Computed values

Formula; Space group; Case; lab value; Functional; Remark; Cell volume per atom [Å3/atom]
Ta2Pd; I4/mcm; -; -; PET-MAD-S 1.6 (machine-learned potential); -; 17.3
SrCaHg₂Sn₂; P3m1, trigonal; -; -; BEEF-vdW; -; 29.6
TiPb; Cmcm; -; -; r2SCAN+SOC; -; 21.8
Tl₂PtBr₄Cl₂; I4/mmm, tetragonal; -; -; PET-OMAD-S (machine-learned potential); -; 27.6
Co₂Ir; P6̄m2, hexagonal; -; -; PET-OMat-S (machine-learned potential); not the ground state; 12.4
Al4N3P; Pmm2; -; -; LDA; -; 12.0
Sn₂Zn₃Te₅; I4̄m2, tetragonal; -; -; GGA-PBEsol; -; 33.6
BaPb₂SrO₄; Cmmm, orthorhombic; -; -; r²SCAN; -; 18.4
VP; I41md; -; VP (P63/mmc): volume 13.62 Å³/atom (diffraction); r²SCAN; -; 13.2
La₂CdSi₂; Immm, orthorhombic; -; -; GGA-PBEsol; -; 23.8
Pb₄Zn₂SeTe₅; P3m1, trigonal; -; -; GGA-PBEsol; -; 28.9
Na3AuS2; R-3c; -; volume 23.31 Å³/atom (diffraction); WC; -; 23.4
LiTaF₆; Fm3̄m, cubic; -; -; LDA; -; 14.0
Ti2ZrVGe2; P-4m2; -1% biaxial strain in the (001) plane; -; LDA; -; 15.6
K₃Sc₃Se₂STe₃; Cm, monoclinic; -; -; r²SCAN; -; 28.6
LaCu₂Si₃; P6/mmm, hexagonal; -; -; MACE-MPA-0 (machine-learned potential); -; 16.8
Ca₂Mg₄Pd₃Pt; Amm2, orthorhombic; -; -; PET-OMat-S (machine-learned potential); -; 21.3
antiperovskite Sr3NSb; Pm-3m; -2% biaxial strain in the (001) plane; -; SevenNet-l3i5 (machine-learned potential); -; 27.7
berndtite (SnS₂); P3̄m1, trigonal; -; -; rVV10; -; 23.6
Ba3Al2MoO9; P-3m1; -; -; r2SCAN+D3(BJ)-ATM; -; 12.3
MgSnF₆; R3̄, rhombohedral; -; -; GGA-PBEsol; -; 14.0
In₅P₂As₂Sb; I4̄m2, tetragonal; -; -; GGA-PBEsol; -; 28.3
TiO₂(B); -; -; TiO2 (P42/mnm): volume 10.40 Å³/atom (diffraction); r²SCAN; -; 12.0
HfTaNi2Ge4; P4mm; -; -; HSE; -; 15.2
Au₂AgAl; P4/mmm, tetragonal; -; -; SevenNet-l3i5 (machine-learned potential); doubtful: it relaxed to a cell whose proportions differ from the given one's by over 8%; 17.2
TiZrTa₂N₄; Pmm2, orthorhombic; -; -; GGA-PBEsol; -; 10.5
Y₂Ni₂Te; P6̄m2, hexagonal; -; -; r²SCAN; -; 22.2
CuAuSn; P4₂/mmc, tetragonal; -; -; HISS+SOC; -; 19.1
K₅LiO₂Po; P4/mmm, tetragonal; -; -; PET-MAD-S 1.6 (machine-learned potential); -; 29.0
KCuTe; P6₃/mmc, hexagonal; -; volume 28.57 Å³/atom (diffraction); rev-vdW-DF2; -; 28.9
MgFe₂O₃; C2/m, monoclinic; at 3 GPa; -; HSE; "not the ground state; doubtful"; 9.7
La₂PtSi₃; C2, monoclinic; -; -; HSEsol; -; 21.1